Calculated properties

According to r2SCAN, Ru₅Cu₂Al₇ (P4/mmm, tetragonal) (+0.8% biaxial strain in the (001) plane) has a lattice constant a of 3.046 Å, a lattice constant c of 20.09 Å, a density of 7.317 g/cm³, a mean distance to the nearest neighbour of 2.564 Å, a shortest distance from Ru to its first shell of neighbours of 2.516 Å and a longest distance from Ru to its first shell of neighbours of 3.046 Å.

Measurements on unstrained Cu3SbS4 (I-42m) find a = 5.391, c = 10.763 Å (diffraction). Measurements on unstrained Cu3SbS4 (famatinite, I-42m) find a density of 4.635 g/cm³ (300 K). According to r2SCAN, famatinite Cu₃SbS₄ (+2% biaxial strain in the (001) plane) has a lattice constant a of 5.479 Å, a lattice constant c of 10.46 Å, a density of 4.659 g/cm³, a mean distance to the nearest neighbour of 2.319 Å, a shortest distance from S to its first shell of neighbours of 2.298 Å and a longest distance from S to its first shell of neighbours of 2.449 Å.

At the rev-vdW-DF2 level, In₂Ga₃N₃As₂ (R3m, rhombohedral) shows a lattice constant a of 3.139 Å, a lattice constant c of 60.26 Å, a density of 6.111 g/cm³ and a mean distance to the nearest neighbour of 2.113 Å.

According to PBE+U, Rb₂InMnF₆ (P3̄m1, trigonal) has a lattice constant a of 6.323 Å and a lattice constant c of 6.000 Å.

At the PBE level, Ag₆TeSe₅ (P3m1, trigonal) (-4.5% biaxial strain in the (0001) plane) shows a lattice constant a of 4.233 Å, a lattice constant c of 19.68 Å, a density of 6.359 g/cm³, a mean distance to the nearest neighbour of 2.553 Å, a shortest distance from Ag to its first shell of neighbours of 2.557 Å and a longest distance from Ag to its first shell of neighbours of 2.763 Å.

According to PBE+D3(BJ), TaWS₂Se₂ (P3m1, trigonal) (+1.5% biaxial strain in the (0001) plane) has a lattice constant a of 3.338 Å, a lattice constant c of 12.29 Å, a density of 8.216 g/cm³, a mean distance to the nearest neighbour of 2.491 Å, a shortest distance from S to its first shell of neighbours of 2.437 Å and a longest distance from S to its first shell of neighbours of 2.462 Å.

At the PBE level, Ga₂Al₂N₃P (Cm, monoclinic) shows a lattice constant a of 12.34 Å, a lattice constant b of 3.356 Å, a lattice constant c of 5.800 Å, a density of 4.121 g/cm³, a mean distance to the nearest neighbour of 1.989 Å and a β of the conventional cell of 116.6 °.

Experiment gives ScAlO3 (perovskite, Pnma) a density of 4.28 g/cm³. At the r2SCAN level, ScAlO₃ (R32, rhombohedral) shows a lattice constant a of 5.075 Å, a lattice constant c of 13.58 Å, a density of 3.944 g/cm³ and a mean distance to the nearest neighbour of 1.955 Å.

Measurements on unstrained Nb5Si3 (D8_8, P63/mcm) find a = 7.52, c = 5.24 Å. Measurements on unstrained Nb5Si3 (hexagonal, P63/mcm) find a density of 7.05 g/cm³ (stabilized by carbon, nitrogen and boron). According to PBEsol, hexagonal Nb₅Si₃ (-3% biaxial strain in the (11-20) plane) has a lattice constant a of 7.385 Å, a lattice constant c of 5.064 Å, a density of 7.422 g/cm³, a mean distance to the nearest neighbour of 2.556 Å, a shortest distance from Nb to its first shell of neighbours of 2.532 Å and a longest distance from Nb to its first shell of neighbours of 3.272 Å.

Experiment gives unstrained Ti3Pt (Pm-3n) a = 5.03 Å (consensus of five earlier reports). At the PBE level, Ti₃Pt (Pm3̄n, cubic) (+3% uniaxial strain along [111]) shows a lattice constant a of 5.059 Å, a density of 8.698 g/cm³, a mean distance to the nearest neighbour of 2.594 Å, a shortest distance from Ti to its first shell of neighbours of 2.530 Å, a longest distance from Ti to its first shell of neighbours of 3.158 Å and a mean transverse strain of -0.963 %.

At the PBE level, Ir3Ni5Ge2Si6 (Pm) shows a lattice constant a of 5.290 Å, a lattice constant b of 3.481 Å, a lattice constant c of 11.82 Å, a density of 9.028 g/cm³, a mean distance to the nearest neighbour of 2.346 Å and a β of the conventional cell of 90.19 °.

At the r2SCAN+D3(BJ) level, WSTe (Pm) (-3% uniaxial strain along [010]) shows a lattice constant a of 5.941 Å, a lattice constant b of 3.232 Å, a lattice constant c of 13.74 Å, a density of 8.649 g/cm³, a mean distance to the nearest neighbour of 2.527 Å and a shortest distance from W to its first shell of neighbours of 2.387 Å.

According to PBE, EuSrSeTe (R3m, rhombohedral) (-3% uniaxial strain along [0001]) has a lattice constant a of 4.569 Å, a lattice constant c of 21.66 Å, a density of 5.675 g/cm³, a mean distance to the nearest neighbour of 3.151 Å, a shortest distance from Sr to its first shell of neighbours of 3.160 Å and a longest distance from Sr to its first shell of neighbours of 3.292 Å.

At the PBEsol level, LaBiSc₂O₆ (R32, rhombohedral) (at 7.5 GPa) shows a lattice constant a of 5.672 Å, a lattice constant c of 13.43 Å, a density of 7.105 g/cm³, a mean distance to the nearest neighbour of 2.102 Å and a mean distance from the Sc site to its 6 nearest neighbours of 2.054 Å.

At the PBE level, Co₃NiSi₈ (C2/m, monoclinic) shows a lattice constant a of 12.63 Å, a lattice constant b of 3.804 Å, a lattice constant c of 6.584 Å, a density of 4.905 g/cm³, a mean distance to the nearest neighbour of 2.319 Å and a β of the conventional cell of 100.1 °.

According to PBE+U, Rb4CdMn3F12 (Cmmm) has a lattice constant a of 8.715 Å, a lattice constant b of 17.41 Å and a lattice constant c of 4.371 Å.

According to r2SCAN, SiSn (R-3m) has a lattice constant a of 4.210 Å, a lattice constant c of 21.20 Å, a density of 4.496 g/cm³, a mean distance to the nearest neighbour of 2.555 Å and a shortest distance from Sn to another atom of 2.592 Å.

At the PBE+U level, Mn₂VCr₃O₈ (C2/m, monoclinic) shows a lattice constant a of 10.52 Å, a lattice constant b of 6.103 Å, a lattice constant c of 6.101 Å and a β of the conventional cell of 125.3 °.

At the r2SCAN level, HfZrN₂ (P3̄m1, trigonal) (+1.5% uniaxial strain along [11-20]) shows a lattice constant a of 3.163 Å, a lattice constant c of 10.88 Å, a density of 10.39 g/cm³, a mean distance to the nearest neighbour of 2.260 Å, a shortest distance from N to its first shell of neighbours of 2.248 Å and a longest distance from N to its first shell of neighbours of 2.310 Å.

At the LDA level, InCuS (Cmme, orthorhombic) shows a lattice constant a of 5.653 Å, a lattice constant b of 10.02 Å, a lattice constant c of 5.259 Å, a density of 4.694 g/cm³ and a mean distance to the nearest neighbour of 2.305 Å.

At the PBEsol level, Fe2Co3Ni3 (P-4m2) (-2.4% biaxial strain in the (001) plane) shows a lattice constant a of 3.421 Å, a lattice constant c of 7.083 Å, a density of 9.307 g/cm³, a mean distance to the nearest neighbour of 2.419 Å, a shortest distance from Co to its first shell of neighbours of 2.419 Å and a longest distance from Co to its first shell of neighbours of 2.468 Å.

Experiment gives TlGaSe2 (C2/c) a density of 6.4 g/cm³. According to PBE, TlGaSe2 (I222) has a lattice constant a of 6.800 Å, a lattice constant b of 7.914 Å, a lattice constant c of 8.197 Å, a density of 6.505 g/cm³, a mean distance to the nearest neighbour of 2.716 Å and a shortest distance from Ga to its first shell of neighbours of 2.467 Å.

Measurements on Gd3RuO7 (Cmcm) find a = 10.643, b = 7.345, c = 7.38 Å (diffraction, on the paper's own axes). According to PBE+U, Gd3RuO7 (Cmcm) has a lattice constant a of 10.69 Å, a lattice constant b of 7.401 Å and a lattice constant c of 7.478 Å.

According to PBE, Ti₂Pt₂GeSi (R3m, rhombohedral) (+1.6% biaxial strain in the (0001) plane) has a lattice constant a of 4.269 Å, a lattice constant c of 20.37 Å, a density of 9.091 g/cm³, a mean distance to the nearest neighbour of 2.552 Å, a shortest distance from Si to its first shell of neighbours of 2.526 Å and a longest distance from Si to its first shell of neighbours of 2.589 Å.

According to PBEsol, Fe₃Ni₂ (Fmmm, orthorhombic) has a lattice constant a of 3.043 Å, a lattice constant b of 3.758 Å, a lattice constant c of 18.91 Å, a density of 8.752 g/cm³, a mean distance to the nearest neighbour of 2.400 Å and a shortest distance from Fe to its first shell of neighbours of 2.399 Å.

At the PBE level, Cu3Au-type Pt₃Ni shows a lattice constant a of 3.878 Å, a density of 18.33 g/cm³, a mean distance to the nearest neighbour of 2.742 Å, a shortest distance from Ni to its first shell of neighbours of 2.742 Å and a longest distance from Ni to its first shell of neighbours of 2.742 Å.

As measured, Ni (bcc, Im-3m) has a = 2.82 Å (film, for GaAs(001), epitaxial on GaAs(001), grown at 170 K). As measured, Ni (fcc, Fm-3m) has a density of 8.9 g/cm³ (298 K). At the LDA level, bcc Ni shows a lattice constant a of 2.718 Å, a density of 9.710 g/cm³, a mean distance to the nearest neighbour of 2.354 Å, a shortest distance from Ni to its first shell of neighbours of 2.354 Å and a longest distance from Ni to its first shell of neighbours of 2.354 Å.

Experiment gives KAuS (Cmcm) a = 6.304, b = 7.85, c = 6.52 Å (diffraction, on the paper's own axes). According to PBEsol, KAuS (Cmcm, orthorhombic) (-2.4% uniaxial strain along [001]) has a lattice constant a of 6.275 Å, a lattice constant c of 6.401 Å, a density of 5.593 g/cm³, a mean distance to the nearest neighbour of 2.604 Å and a shortest distance from K to its first shell of neighbours of 3.201 Å.

At the PBEsol level, HfZr2NbN4 (Cmmm) shows a lattice constant a of 6.366 Å, a lattice constant b of 8.993 Å, a lattice constant c of 3.174 Å, a density of 9.318 g/cm³, a mean distance to the nearest neighbour of 2.233 Å and a shortest distance from Nb to its first shell of neighbours of 2.272 Å.

According to PBE+D3(BJ), WMoS₃Se (P3m1, trigonal) (+1% biaxial strain in the (0001) plane) has a lattice constant a of 3.211 Å, a lattice constant c of 24.45 Å, a density of 6.920 g/cm³, a mean distance to the nearest neighbour of 2.442 Å, a shortest distance from W to its first shell of neighbours of 2.420 Å and a longest distance from W to its first shell of neighbours of 2.420 Å.

Measurements on unstrained Sr3Fe2O5Br2 (I4/mmm) find a = 3.96, c = 25.425 Å (powder XRD). According to PBE+D3(BJ), Sr₃Fe₂O₅Br₂ (I4/mmm, tetragonal) (+0.5% biaxial strain in the (001) plane) (remark: not the ground state) has a lattice constant a of 3.937 Å, a lattice constant c of 25.43 Å, a density of 5.177 g/cm³, a mean distance to the nearest neighbour of 2.308 Å, a shortest distance from Sr to its first shell of neighbours of 2.534 Å and a longest distance from Sr to its first shell of neighbours of 2.867 Å.

At the PBE+D3(BJ) level, WMoS2Se2 (Pm) shows a lattice constant a of 5.560 Å, a lattice constant b of 3.214 Å, a lattice constant c of 12.52 Å, a density of 7.452 g/cm³, a mean distance to the nearest neighbour of 2.444 Å and a β of the conventional cell of 90.88 °.